DFT results

| compound | space group | case | functional | remark | result | expt. |
|---|---|---|---|---|---|---|
| rutile SnO2 | P42/mnm | -1.2% biaxial strain in the (100) plane | hybrid DFT (HSE06) | - | calculated energy band gap 3.08 eV | unstrained SnO2 (P42/mnm): band gap = 3.6 eV (bulk) |
| YZrCu$_2$Al$_2$ | P$\bar{6}$m2, hexagonal | - | DFT-PBEsol | - | formation enthalpy -0.41 eV/atom | - |
| V$_4$CrFe | P4/mmm, tetragonal | ε$_{biax}$ = +2% in the (001) plane | DFT (r2SCAN) | - | electronic DOS in a window of about ±0.2 eV centered on the Fermi energy 0.682 states/eV per atom; elastic strain energy 13.26 meV/atom; mean in-plane stress σ$_∥$ (positive = tensile) 8.334 GPa | - |
| fluorite-type nickel disilicide | - | uniaxially strained by +3% along [110] | DFT (r2SCAN) | without LO-TO splitting | highest phonon wavenumber at q = 0 (without LO–TO splitting) 360 cm^-1 | - |
| ordered Sn$_{0.5}$Ge$_{0.5}$ | P3m1, trigonal | +1.5% (11$\bar{2}$0) biaxial strain, out-of-plane dimension fixed | GFN1-xTB (tight binding) | - | wavenumber of the lowest-lying optical phonon at the Brillouin zone centre (negative if imaginary) 25.34 cm^-1 | - |
| MgMnCo$_2$ | P4/mmm, tetragonal | - | hybrid DFT (HSE06) | doubtful: it relaxed to a cell whose proportions differ from the given one's by over 8% | S-wave velocity of the polycrystalline material 3.016 km s⁻¹; elastic-constant Debye temperature T$_D$ 398.8 K | - |
| LaRuGeN | P4/nmm, tetragonal | - | hybrid DFT (HSE06) | - | formation enthalpy -0.87 eV/atom | - |
| ordered Mo$_{0.25}$W$_{0.75}$ | P2/m, monoclinic | constrained to the TiW$_3$ lattice | hybrid DFT (HSE06) | - | calculated energy band gap 0.00 eV | - |
| RbLiTeO$_4$ | I$\bar{4}$, tetragonal | - | PET-OMat-S+D3(BJ) (machine-learned potential) | - | mean atomic volume 18.5 Å³ per atom | - |
| CdZn$_2$S$_2$Se | R3m, rhombohedral | - | PBEsol+D3(BJ) | - | formation enthalpy -0.67 eV/atom | - |
| LaY$_4$Cu | P4/mmm, tetragonal | - | optB86b-vdW | - | calculated energy band gap 0.00 eV | - |
| W4S3Se5 | P3m1 | - | rVV10 | - | mean atomic volume 20.3 Å³ per atom | - |
| ZrTiZn | I4mm, tetragonal | constrained to the ZrTiAg lattice | hybrid DFT (HSE06) | without LO-TO splitting | highest phonon wavenumber at q = 0 (without LO–TO splitting) 238 cm^-1 | - |
| Nb2Ni | I4/mcm | - | MS-PBEl | - | electronic DOS in a window of about ±0.4 eV centered on the Fermi energy 1.022 states/eV per atom | - |
| ScBiO$_3$ | Cc, monoclinic | ε$_{biax}$ = -3% in the (001) plane | DFT-PBEsol | - | mean atomic volume 12.9 Å³ per atom | unstrained ScBiO3 (C2): volume = 13.73 Å³/atom (diffraction) |
| WAgPtNi | I-4m2 | on the lattice of WRhPtNi | DFT-PBEsol | - | net magnetization 0.00 μ_B/atom | - |
| chalcopyrite CuBSe$_2$ | - | - | DFT (r2SCAN) | doubtful: it includes the strain energy of another functional's geometry | formation enthalpy -0.19 eV/atom | - |
| magnesium metagermanate | Pmma, orthorhombic | - | HLE16 | doubtful | directional harmonic mean hole mass ⟨1/m$_h$*⟩⁻¹ 3.283 mₑ | - |
| NbVMo$_2$ | Imm2, orthorhombic | - | PET-OMAD-S (machine-learned potential) | - | formation enthalpy -0.09 eV/atom | - |
| Cu$_2$ZnCl$_4$ | P$\bar{4}$2m, tetragonal | - | GFN1-xTB (tight binding) | - | calculated energy band gap 2.67 eV | - |
| Ca2Ni3As | R-3m | - | DFT (r2SCAN) | - | density ρ 5.799 g/cm3; mean distance to the closest neighbouring atom 2.676 Å; lattice parameter a 5.181 Å; c 12.24 Å; avg. NN distance at the Ni site (12 neighbors) 2.780 Å | - |
| ordered ScAl$_{0.25}$Ga$_{0.75}$ | Cm, monoclinic | 10 GPa | hybrid DFT (HSE06) | - | calculated energy band gap 0.00 eV | - |
| Sr$_2$MnTeO$_6$ | Fm$\bar{3}$m, cubic | - | HSE12s | not the ground state | net magnetization 0.50 μ_B/atom | - |
| HfThCl$_8$ | I$\bar{4}$m2, tetragonal | - | hybrid DFT (HSE06) | - | mean atomic volume 25.4 Å³ per atom | - |
| MgHgZnS$_3$ | Pmm2, orthorhombic | - | hybrid DFT (HSE06) | - | calculated direct band gap 2.118 eV | - |
| 2H-silver aluminium oxide | - | - | DD-RSH-CAM | - | calculated energy band gap 3.43 eV | AgAlO2 (orthorhombic β, Pna21): band gap = 2.95 eV |
| Mg$_2$CdZnO$_4$ | P$\bar{4}$2m, tetragonal | - | SevenNet-0 (machine-learned potential) | - | C$_{44}$ 57.32 GPa; Poisson's ratio (Hill) 0.354; polycrystalline longitudinal sound velocity 5.982 km s⁻¹; S-wave velocity of the polycrystalline material 2.842 km s⁻¹; elastic-constant Debye temperature T$_D$ 400.2 K | - |
| HfSiS$_4$ | I4$_1$/amd, tetragonal | - | r2SCAN+D3(BJ) | - | ε(0) 13.6 | - |
| La$_2$CuSbS$_5$ | Ima2, orthorhombic | - | DFT-PBEsol | - | formation enthalpy -1.41 eV/atom | - |
| SrGaAlS$_4$ | P4/nbm, tetragonal | - | hybrid DFT (HSE06) | - | mean atomic volume 23.9 Å³ per atom | - |
| BeZnSn2Sb3P | P1 | - | evGW0@r2SCAN | - | calculated energy band gap 0.63 eV | - |
| RbScS$_2$ | P6$_3$/mmc, hexagonal | - | SOGGA | without LO-TO splitting | highest phonon wavenumber at q = 0 (without LO–TO splitting) 365 cm^-1 | - |